* As2YB3N6 (P3m1), at 8 GPa: GFN1-xTB (tight binding) (remark: doubtful: it relaxed to a cell whose proportions differ from the given one's by over 8%) volume 9.8 Å³/atom
* VW2NbS8 (Pmm2): PBE+D3(BJ) volume 17.5 Å³/atom
* Fe (Fm3̄m, cubic): CHGNet 0.3.0 (machine-learned potential) volume 10.7 Å³/atom; vs experimental value: volume 11.58 Å³/atom (diffraction)
* WC (P6₃mc, hexagonal): DFT (PBE) volume 12.2 Å³/atom; vs experimental value: WC (P-6m2): volume 10.38 Å³/atom (300 K, diffraction)
* CoAl₂ (Cmmm, orthorhombic), at p = 5 GPa: r2SCAN meta-GGA volume 12.1 Å³/atom
* Cu4SbAs (P4mm), +2% uniaxial strain along [100]: PET-OMAD-S (machine-learned potential) volume 14.9 Å³/atom
* fcc In: DFT (PBE) volume 27.0 Å³/atom; vs experimental value: In (I4/mmm): volume 25.49 Å³/atom (diffraction)
* MnSSe (P2/m, monoclinic): rev-vdW-DF2 volume 18.5 Å³/atom
* IrCo (Pm), -3% biaxial strain in the (010) plane: PET-OMat-S (machine-learned potential) volume 12.3 Å³/atom
* Nb (Im-3m): AM05 volume 17.5 Å³/atom; vs experimental value: volume 17.98 Å³/atom (diffraction)
* Na3Li3Bi2 (P3m1): SevenNet-0 (machine-learned potential) volume 26.2 Å³/atom
* defect chalcopyrite CdGa2S4 (I-4), +3% uniaxial strain along [100]: DFT (PBEsol) volume 22.6 Å³/atom; vs experimental value: unstrained CdGa2S4 (I-4): volume 22.37 Å³/atom (diffraction)
* KAuSeO₆ (P312, trigonal), at p = 12 GPa: PET-OMat-S (machine-learned potential) volume 12.9 Å³/atom
* ordered Mg₀.₅Zn₀.₅O (P3m1, trigonal), (0001) biaxial strain, ε = -3.6%: DFT (PBEsol) volume 11.3 Å³/atom
* wolframite-type ScTaO₄, at p = 5 GPa: DFT (PBE) volume 11.6 Å³/atom
* karrooite (MgTi2O5) (Cmcm): DFT (PBE) volume 11.7 Å³/atom; vs experimental value: volume 11.37 Å³/atom (diffraction)
* Ga₅AlN₆ (Cm, monoclinic): GFN1-xTB (tight binding) volume 12.9 Å³/atom
* InGa5AlSb7 (R3m), +0.8% biaxial strain in the (10-10) plane: PET-MAD-S 1.6 (machine-learned potential) volume 30.2 Å³/atom
* Ca₃Zr₃Sn₂C₂ (P4̄m2, tetragonal), (100) biaxial strain, ε = +0.5%: DFT (PBE) volume 21.7 Å³/atom
* IrCo₄Al₇ (Pmmm, orthorhombic), (001) biaxial strain, ε = -1%: DFT (PBE) volume 14.7 Å³/atom
* La₂NiCdSb₄ (P4̄m2, tetragonal): PET-OMat-S (machine-learned potential) volume 26.2 Å³/atom
* La2O3 (P6/mmm), started as P-62m: DFT (PBE) volume 23.1 Å³/atom; vs experimental value: La2O3 (Ia-3): volume 18.62 Å³/atom (diffraction)
* Hf₂WTi₂C₅ (R3m, rhombohedral): MACE-MPA-0 (machine-learned potential) volume 11.2 Å³/atom
* Au₄PbSnP₄ (Amm2, orthorhombic), (001) biaxial strain, ε = -0.75%: r2SCAN meta-GGA volume 20.7 Å³/atom